ZrTi2W (P4/mmm) / PET-OMat-S (machine-learned potential) / elastic modulus C44: 23.78 GPa / polycrystalline Poisson's ratio ν (Hill average): 0.379 / polycrystalline longitudinal sound velocity: 4.186 km s⁻¹ / transverse elastic wave velocity in the polycrystal: 1.848 km s⁻¹ / Debye temperature (elastic): 235.7 K
ordered K0.5Li2.5Bi (P3m1) / SG4 / lowest ω_opt(Γ) (< 0 if imaginary): 30.27 cm^-1
Li2PbGeS3Se (Cm) / r2SCAN / computed min. direct gap: 2.577 eV
Lu3FeSb (Pm-3m) / OFR2 / electronic DOS in a window of about ±0.2 eV centered on the Fermi energy: 1.019 states/eV per atom
FeTaO4 (F222) / PBEsol / volume per atom: 12.2 Å^3/atom
δ1-MoN, [11-20], [0001] shear strain component = +2.4% / MS0 / electronic DOS in a window of about ±0.2 eV centered on the Fermi energy: 0.530 states/eV per atom / average electron speed at the Fermi level: 6.461 10⁵ m/s / total energy per atom referenced to zero strain: 2.120 meV/atom / shear stress τ: 2.937 GPa
monoclinic HfO2 (P21/c), +1.12% shear strain between [001] and [010] / GW (G0W0 from r²SCAN) / computed energy band gap: 5.83 eV [experiment: unstrained HfO2 (P21/c): band gap = 5.9 eV]
HfRuIBr5 (Cm) / HSE06+D3 / ρ_calc: 5.240 g/cm^3 / average nearest-neighbor distance: 2.565 Å / unit-cell parameter a: 7.060 Å / b-axis lattice constant: 11.81 Å / lattice parameter c: 6.125 Å / lattice angle β of the conventional cell: 91.12 °